Compound & Symmetry & measured & Theory & Volume [A^3/atom] \\
\hline
LaRh3B & Pm-3m & volume = 15.42 Å³/atom (diffraction) & vdW-DF & 16.4 \\
ZrLi & No. 221 & - & GGA-PBEsol & 18.3 \\
NaAg2Sb & Fm-3m & - & SevenNet-l3i5 (machine-learned potential) & 21.5 \\
GeSi$_3$ & No. 115 & - & Tersoff (force field) & 20.6 \\